First-principles data

Calculations on Na2Li2ZrO4 in C2/m with DFT-PBEsol yield a formation energy of -2.3 eV per atom.

With PET-OMat-S (machine-learned potential), we obtain for MgSnPAs in Cc, monoclinic a formation energy of -0.3 eV per atom.

Calculations on Li5In4 in P-3m1, trigonal with AM05 (remark: doubtful: it includes the strain energy of another functional's geometry) yield a formation energy of -0.3 eV per atom.

With DFT (r2SCAN), we obtain for Ba2LiO3 in Immm, orthorhombic a formation energy of -2.2 eV per atom.

Calculations on Cs2PbZnF6 in Fm-3m, cubic with optB88-vdW yield a formation energy of -2.8 eV per atom.

With DFT (r2SCAN), we obtain for TiCo2P2 in P-3m1, trigonal a formation energy of -0.8 eV per atom.

With MS2, we obtain for BaSrAs2 in P-6m2, hexagonal (remark: doubtful: it includes the strain energy of another functional's geometry) a formation energy of -1.2 eV per atom.

Calculations on InAl2NP2 in P3m1, trigonal with rVV10 (remark: doubtful: it includes the strain energy of another functional's geometry) yield a formation energy of -0.5 eV per atom.

With DFT (LDA), we obtain for In4AlAs4Sb in R3m, rhombohedral (remark: doubtful: it includes the strain energy of another functional's geometry) a formation energy of -0.2 eV per atom.

With WC, we obtain for ScGaAl2N4 in Cmmm, orthorhombic (remark: doubtful: it includes the strain energy of another functional's geometry) a formation energy of -1.4 eV per atom.

With DFT-PBEsol, we obtain for CdHg3S4 in P-43m a formation energy of -0.3 eV per atom.

Calculations on CsBrF in I4/mmm, tetragonal with PET-MAD-S 1.6 (machine-learned potential) yield a formation energy of -2.1 eV per atom.

With DFT-PBEsol, we obtain for Sr2Ca4TeSeS4 in C2, monoclinic a formation energy of -2.1 eV per atom.

In the lab, TlAgS (Pnma) shows a formation enthalpy of -72.91 kJ/mol (298 K, EMF). With MS0, we obtain for TlAgS in P-6m2, hexagonal a formation energy of -0.2 eV per atom.

Calculations on ZrTa2C2 in Immm, orthorhombic with SCAN+rVV10 yield a formation energy of -0.8 eV per atom.

With r2SCAN+D3(BJ)-ATM, we obtain for CaY2Cu2Au in I4mm a formation energy of -0.4 eV per atom.

Calculations on Pt3Tl in Pm-3m, cubic with optPBE-vdW yield a formation energy of 0.0 eV per atom.

With DFT (LDA), we obtain for Mg4PtAu3Sb4 in P-43m, cubic a formation energy of -0.6 eV per atom.

With PET-OMAD-S (machine-learned potential), we obtain for K2PdH6 in Fm-3m, cubic a formation energy of -0.3 eV per atom.

Calculations on AgHfNbO5 in C2/c, monoclinic with optB88-vdW (remark: doubtful: it includes the strain energy of another functional's geometry) yield a formation energy of -2.7 eV per atom.

With DFT (r2SCAN), we obtain for Li2MgThTe4 in P2/m, monoclinic a formation energy of -1.2 eV per atom.

Calculations on CaIr3B in Pm-3m with AM05 yield a formation energy of -0.2 eV per atom.

Calculations on AuIrO2 in P63/mmc with RPA@r2SCAN yield a formation energy of -0.4 eV per atom.

With hybrid DFT (HSE06), we obtain for K2NbO3F in I4mm, tetragonal a formation energy of -2.7 eV per atom.

With hybrid DFT (HSE06), we obtain for CdHg3Se2Te2 in Cmm2, orthorhombic a formation energy of -0.4 eV per atom.

Calculations on La2PtRhP2 in P-6m2, hexagonal with DFT (r2SCAN) yield a formation energy of -1.5 eV per atom.

Calculations on RbK2Nb3O9 in P3m1, trigonal with DFT (LDA) (remark: doubtful: it includes the strain energy of another functional's geometry) yield a formation energy of -2.9 eV per atom.

Calculations on ScBC in P63/mmc, hexagonal with DFT (r2SCAN) yield a formation energy of -0.7 eV per atom.

With SevenNet-l3i5 (machine-learned potential), we obtain for Pd2B in I4/mcm, tetragonal a formation energy of -0.1 eV per atom.

With AM05, we obtain for KICl in Cm, monoclinic (remark: doubtful: it includes the strain energy of another functional's geometry) a formation energy of -1.2 eV per atom.

With MS-B86bl, we obtain for Zr4PdAu in I422, tetragonal a formation energy of -0.5 eV per atom.

Calculations on WIr2Si2 in P-3m1 with PET-MAD-S 1.6 (machine-learned potential) (remark: doubtful: it relaxed to a cell whose proportions differ from the given one's by over 8%) yield a formation energy of -0.2 eV per atom.